Computed values

Task: estimate the DFT-PBE result for rock-salt manganese(II) oxide.
Answer: local spin moment on Mn 4.04 Bohr magnetons
In the lab, MnO (Fm-3m) shows an ordered moment of 4.79 μB (for Mn).

Task: estimate the optB86b-vdW result for monoclinic perovskite bismuth manganite (C2/c, No. 15).
Answer: local spin moment on Mn 3.43 Bohr magnetons
In the lab, BiMnO3 (monoclinic perovskite, C2) shows an ordered moment of 3.2 μB (for Mn, 20 K, neutron powder diffraction).

Task: estimate the revPBE result for α-manganese sulfate.
Answer: local spin moment on Mn 4.15 Bohr magnetons
When it is measured, the ordered moment is 4.8 μB (orthorhombic, for Mn, 4.2 K).

Q: What does revPBE+D3 give for Mn₃Al₂Si₃O₁₂ (Ia3̄d, No. 230) (remark: D3 may have made this false)?
A: The local spin moment on Mn is 4.25 Bohr magnetons.

Q: What does PBEsol with its own U and V give for Sm₂Mn₃Sb₄S₁₂ (C2/m, No. 12) (r2SCAN-optimized structure) (remark: 4f moments left out)?
A: The local spin moment on Mn is 4.38 Bohr magnetons.

Task: estimate the HSE06+D3 result for manganese orthosilicate olivine (remark: D3 may have made this false).
Answer: local spin moment on Mn 4.25 Bohr magnetons
When Mn2SiO4 (Pnma) is measured, the ordered moment is 5 μB (orthorhombic, for Mn, 4.2 K).

Q: What does r2SCAN+rVV10 give for BaMn₂P₂ (I4/mmm, No. 139)?
A: The local spin moment on Mn is 3.67 Bohr magnetons.
Experimentally, it has an ordered moment of 4.2 μB (ThCr2Si2-type tetragonal, powder, for Mn, neutron diffraction).

Task: estimate the DFT-PBE result for α-MnAs (P63/mmc).
Answer: local spin moment on Mn 2.87 Bohr magnetons
As measured, it has an ordered moment of 3.3 μB (for Mn, 4 K, neutron diffraction).